[LDA] B20 CrSi, -4.5% [110] uniaxial strain, lateral dimensions fixed: near-Fermi-level density of states (DOS, window half-width ≈ 0.2 eV) = 1.009 states/eV per atom
[GGA-PBEsol] BiK2O6Ru (space group Fm-3m), using the K2NbRuO6 cell parameters: net magnetic moment μ = 0.26 μB per atom
[HSE] AsGa5In3N7 (space group P3m1) (remark: doubtful: it includes the strain energy of another functional's geometry): formation energy = -0.13 eV per atom
[LDA] F8Na3Ta (space group C2/c): volume per atom = 11.5 Å³ per atom; vs experimental value: volume 12.28 Å³/atom (153 K, diffraction)
[HSE06+D3(BJ)] C16H16N2O4 (space group P-1): calculated band-gap energy = 4.70 eV
[AM05] Co2Ga2Ge (space group P-3m1) (remark: doubtful: it includes the strain energy of another functional's geometry): formation energy = -0.34 eV per atom
[SOGGA] CoIrMnSn (space group F-43m): volume per atom = 14.1 Å³ per atom
[GGA-PBEsol] BaCuSb (space group P63/mmc), (10-10)-plane biaxial strain: +1%: energy difference ΔE with respect to the unstrained lattice = 1.468 meV per atom, average in-plane normal stress (+ tensile, − compressive) = 0.877 GPa
[MACE-MPA-0 (machine-learned potential)] AlCN2Ti4 (space group P-6m2): volume per atom = 11.7 Å³ per atom
[PBEsol+DMFT] BaMnNiP2 (space group I-4m2), +1.5% shear strain between [001] and [100]: calculated band-gap energy = 0.00 eV
[MS2] Li2MnSiSe4 (space group I-42m), +1.5% biaxial strain in the (001) plane (remark: doubtful): directional harmonic mean hole mass ⟨1/mh*⟩⁻¹ = 1.590 m_e
[r2SCAN+D3(BJ)] HfMoSe4 (space group Cm): formation energy = -0.94 eV per atom
[BLYP] Cu3AuSn6 (space group R-3m) (remark: doubtful: it includes the strain energy of another functional's geometry): formation energy = 0.13 eV per atom
[WC] Si4Zr5 (space group R-3m), (0001)-plane biaxial strain: +2.25%: near-Fermi-level density of states (DOS, window half-width ≈ 0.2 eV) = 0.391 states/eV per atom
[GGA-PBEsol] AlN2Sc (space group Cm): electron effective mass = 0.22 m_e
[r²SCAN] C2Pd6Si (space group P-6), using the Ti6SiC2 cell parameters: mean distance to the closest neighbouring atom = 2.256 angstrom, average nearest-neighbor distance at the 2-coordinate Pd site = 2.243 angstrom
[r2SCAN+D3(BJ)] C6H2I2N2O (space group P212121): formation energy = 0.15 eV per atom
[HSEsol] BaO3Ru (space group P21/m): incompressibility = 143 GPa
[optB88-vdW] Ge6HfNi6 (space group P6/mmm): volume per atom = 13.8 Å³ per atom
[r2SCAN+rVV10] AlN5Sc4 (space group R-3m) (remark: doubtful: it includes the strain energy of another functional's geometry): formation energy = -2.09 eV per atom
[MACE-MPA-0 (machine-learned potential)] B2Fe2Hf (space group I4/mmm), (001)-plane biaxial strain: +0.75%: energy difference ΔE with respect to the unstrained lattice = 1.522 meV per atom, average in-plane normal stress (+ tensile, − compressive) = 3.077 GPa
[PET-OMat-S (machine-learned potential)] MnCo2Al (space group Fm-3m), +1.5% biaxial strain in the (001) plane, other dimensions held: energy difference ΔE with respect to the unstrained lattice = 7.214 meV per atom, average in-plane normal stress (+ tensile, − compressive) = 6.303 GPa
[MACE-MPA-0 (machine-learned potential)] BaO6PbTe (space group P312): formation energy = -1.68 eV per atom
[r²SCAN] CoPtNi6Si8 (space group Pm), -1% biaxial strain in the (001) plane: a-axis length = 5.617 angstrom, lattice parameter b = 3.333 angstrom, unit-cell parameter c = 10.38 angstrom, calculated density = 7.102 g/cm3, mean distance to the closest neighbouring atom = 2.270 angstrom, shortest Ni nearest-neighbour distance = 2.247 angstrom
[rev-vdW-DF2] Bi3S2SbTe4 (space group R3m), (0001) in-plane biaxial strain of -3.6%, no out-of-plane cell relaxation: calculated direct gap Eg,dir = 0.462 eV
[PBEsol+SOC] GeRu (space group P6/mmm): calculated band-gap energy = 0.00 eV; vs experimental value: GeRu (B20 cubic, P213): band gap 0.15 eV (ceramic, electrical resistivity)
[r²SCAN] Zr6CuSn (space group Pm-3), +1% uniaxial strain along [111]: volume per atom = 21.3 Å³ per atom
[GGA-PBEsol] Cd3MgO (space group Pm-3m): incompressibility = 66 GPa
[GGA-PBEsol] SbGaO3 (space group Pm-3m) (remark: doubtful: two programs disagree under PBEsol): directional harmonic mean hole mass ⟨1/mh*⟩⁻¹ = 1.566 m_e
[GGA-PBEsol] CdSe4Zn (space group P21/c): calculated density = 6.181 g/cm3, mean distance to the closest neighbouring atom = 2.483 angstrom, a-axis length = 6.416 angstrom, lattice parameter b = 6.433 angstrom, unit-cell parameter c = 6.428 angstrom, β angle of the conventional unit cell = 91.03 °
[r²SCAN] Ag5Ni4 (space group I4/mmm): calculated density = 9.995 g/cm3, mean distance to the closest neighbouring atom = 2.608 angstrom, a-axis length = 2.859 angstrom, unit-cell parameter c = 31.46 angstrom, d_avg (Ni site to first-shell neighbours) = 2.546 angstrom
[LDA] rhodochrosite (CMnO3), -2% [0001] uniaxial strain: electron effective mass = 1.50 m_e